DFT results

- RuAu2Te3 in C2/m, #12: the learned potential PET-MAD, at its own relaxed structure and not DFT's volume after relaxation with a machine learning potential 27.79 Å^3/atom, E_f (MLIP energies, MLIP-relaxed geometries) -0.050 eV atom⁻¹, formation energy with respect to competing phases, with relaxations and energies from the same ML interatomic potential 180 meV atom⁻¹
- Hf2CuO5 in Cmcm, #63: the learned potential PET-MAD, at its own relaxed structure and not DFT's volume after relaxation with a machine learning potential 13.42 Å^3/atom, E_f (MLIP energies, MLIP-relaxed geometries) -2.851 eV atom⁻¹, formation energy with respect to competing phases, with relaxations and energies from the same ML interatomic potential 185 meV atom⁻¹
- MoY2N4 in Pnma, #62: the learned potential PET-MAD, at its own relaxed structure and not DFT's volume after relaxation with a machine learning potential 15.38 Å^3/atom, E_f (MLIP energies, MLIP-relaxed geometries) -1.448 eV atom⁻¹, formation energy with respect to competing phases, with relaxations and energies from the same ML interatomic potential -93 meV atom⁻¹
- Co2Si3 in Pcca, #54: the learned potential PET-OMATPES, at its own relaxed structure and not DFT's volume after relaxation with a machine learning potential 11.77 Å^3/atom, E_f (MLIP energies, MLIP-relaxed geometries) -0.202 eV atom⁻¹, formation energy with respect to competing phases, with relaxations and energies from the same ML interatomic potential 241 meV atom⁻¹
- Mo2As3 in C2/m: the learned potential PET-MAD, at its own relaxed structure and not DFT's volume after relaxation with a machine learning potential 17.80 Å^3/atom, E_f (MLIP energies, MLIP-relaxed geometries) -0.303 eV atom⁻¹, formation energy with respect to competing phases, with relaxations and energies from the same ML interatomic potential -8 meV atom⁻¹
- MnSnO4 in Pbcn: the learned potential PET-OMATPES, at its own relaxed structure and not DFT's volume after relaxation with a machine learning potential 10.57 Å^3/atom, E_f (MLIP energies, MLIP-relaxed geometries) -1.879 eV atom⁻¹, formation energy with respect to competing phases, with relaxations and energies from the same ML interatomic potential 54 meV atom⁻¹
- Tl2CO3 in P2_1/m, #11: the learned potential PET-MAD, at its own relaxed structure and not DFT's volume after relaxation with a machine learning potential 18.60 Å^3/atom, E_f (MLIP energies, MLIP-relaxed geometries) -1.219 eV atom⁻¹, formation energy with respect to competing phases, with relaxations and energies from the same ML interatomic potential 13 meV atom⁻¹ [experimental value: Tl2CO3 (C2/m): formation enthalpy -699.6 kJ/mol (298.15 K)]
- LaCuZrN2 in P21/m: the learned potential PET-MAD, at its own relaxed structure and not DFT's volume after relaxation with a machine learning potential 14.24 Å^3/atom
- W2Nb2GaS8 in Imm2, #44: the learned potential PET-MAD, at its own relaxed structure and not DFT's volume after relaxation with a machine learning potential 18.55 Å^3/atom, E_f (MLIP energies, MLIP-relaxed geometries) -0.982 eV atom⁻¹, formation energy with respect to competing phases, with relaxations and energies from the same ML interatomic potential 59 meV atom⁻¹
- Al2Ga4O5 in C2/c, #15: the learned potential PET-MAD, at its own relaxed structure and not DFT's volume after relaxation with a machine learning potential 12.69 Å^3/atom, E_f (MLIP energies, MLIP-relaxed geometries) -2.072 eV atom⁻¹, formation energy with respect to competing phases, with relaxations and energies from the same ML interatomic potential 65 meV atom⁻¹
- AuAgP2 in P2/m, #10: the learned potential PET-MAD, at its own relaxed structure and not DFT's volume after relaxation with a machine learning potential 18.79 Å^3/atom, E_f (MLIP energies, MLIP-relaxed geometries) -0.016 eV atom⁻¹, formation energy with respect to competing phases, with relaxations and energies from the same ML interatomic potential 95 meV atom⁻¹
- LaLiC2O6 in C2, #5: the learned potential PET-MAD, at its own relaxed structure and not DFT's volume after relaxation with a machine learning potential 11.42 Å^3/atom, E_f (MLIP energies, MLIP-relaxed geometries) -2.285 eV atom⁻¹, formation energy with respect to competing phases, with relaxations and energies from the same ML interatomic potential 66 meV atom⁻¹
- Hf2PdO5 in P-1, #2: the learned potential PET-MAD, at its own relaxed structure and not DFT's volume after relaxation with a machine learning potential 12.36 Å^3/atom, E_f (MLIP energies, MLIP-relaxed geometries) -2.852 eV atom⁻¹, formation energy with respect to competing phases, with relaxations and energies from the same ML interatomic potential 151 meV atom⁻¹
- Bi2S2O9 in C2, #5: the learned potential PET-MAD, at its own relaxed structure and not DFT's volume after relaxation with a machine learning potential 15.84 Å^3/atom, E_f (MLIP energies, MLIP-relaxed geometries) -1.446 eV atom⁻¹, formation energy with respect to competing phases, with relaxations and energies from the same ML interatomic potential 38 meV atom⁻¹ [experimental value: Bi2S2O9 (P-1): volume 13.49 Å³/atom (diffraction)]
- Rh3La2C2 in P1, #1: the learned potential PET-MAD, at its own relaxed structure and not DFT's volume after relaxation with a machine learning potential 16.92 Å^3/atom, E_f (MLIP energies, MLIP-relaxed geometries) -0.439 eV atom⁻¹, formation energy with respect to competing phases, with relaxations and energies from the same ML interatomic potential 132 meV atom⁻¹
- LaFe3Si2 in P63/mmc: the learned potential PET-OMATPES, at its own relaxed structure and not DFT's volume after relaxation with a machine learning potential 16.39 Å^3/atom, E_f (MLIP energies, MLIP-relaxed geometries) -0.428 eV atom⁻¹, formation energy with respect to competing phases, with relaxations and energies from the same ML interatomic potential -5 meV atom⁻¹
- Mo5P3 in I4/mcm, #140: the learned potential PET-MAD, at its own relaxed structure and not DFT's volume after relaxation with a machine learning potential 13.95 Å^3/atom, E_f (MLIP energies, MLIP-relaxed geometries) -0.367 eV atom⁻¹, formation energy with respect to competing phases, with relaxations and energies from the same ML interatomic potential 157 meV atom⁻¹
- Sc2Si3 in P6/mmm, #191: the learned potential PET-MAD, at its own relaxed structure and not DFT's volume after relaxation with a machine learning potential 17.92 Å^3/atom, E_f (MLIP energies, MLIP-relaxed geometries) -0.606 eV atom⁻¹, formation energy with respect to competing phases, with relaxations and energies from the same ML interatomic potential 93 meV atom⁻¹
- NbO2 in C2/m, #12: the learned potential PET-MAD, at its own relaxed structure and not DFT's volume after relaxation with a machine learning potential 11.51 Å^3/atom, E_f (MLIP energies, MLIP-relaxed geometries) -2.769 eV atom⁻¹, formation energy with respect to competing phases, with relaxations and energies from the same ML interatomic potential 22 meV atom⁻¹ [experimental value: NbO2 (I41/a): volume 11.68 Å³/atom (diffraction), formation enthalpy -796.2 kJ/mol (298 K)]
- VC in P63/mmc: the learned potential PET-OMATPES, at its own relaxed structure and not DFT's volume after relaxation with a machine learning potential 9.09 Å^3/atom, E_f (MLIP energies, MLIP-relaxed geometries) -0.495 eV atom⁻¹, formation energy with respect to competing phases, with relaxations and energies from the same ML interatomic potential 76 meV atom⁻¹ [experimental value: VC (Fm-3m): volume 9.14 Å³/atom (diffraction); VC (cubic face-centered, Fm-3m): formation enthalpy -24.1 kcal/mol]
- KNiN in P42/mmc: the learned potential PET-OMATPES, at its own relaxed structure and not DFT's volume after relaxation with a machine learning potential 17.95 Å^3/atom, E_f (MLIP energies, MLIP-relaxed geometries) 0.004 eV atom⁻¹, formation energy with respect to competing phases, with relaxations and energies from the same ML interatomic potential 154 meV atom⁻¹
- Ni3Ge4 in C2/m, #12: the learned potential PET-OMATPES, at its own relaxed structure and not DFT's volume after relaxation with a machine learning potential 14.02 Å^3/atom, E_f (MLIP energies, MLIP-relaxed geometries) -0.192 eV atom⁻¹, formation energy with respect to competing phases, with relaxations and energies from the same ML interatomic potential 26 meV atom⁻¹
- Cd6K in I4/mcm, #140: the learned potential PET-MAD, at its own relaxed structure and not DFT's volume after relaxation with a machine learning potential 25.72 Å^3/atom, E_f (MLIP energies, MLIP-relaxed geometries) -0.110 eV atom⁻¹, formation energy with respect to competing phases, with relaxations and energies from the same ML interatomic potential 7 meV atom⁻¹
- Al4LaSi3 in P-1, #2: the learned potential PET-MAD, at its own relaxed structure and not DFT's volume after relaxation with a machine learning potential 20.61 Å^3/atom, E_f (MLIP energies, MLIP-relaxed geometries) -0.217 eV atom⁻¹, formation energy with respect to competing phases, with relaxations and energies from the same ML interatomic potential 76 meV atom⁻¹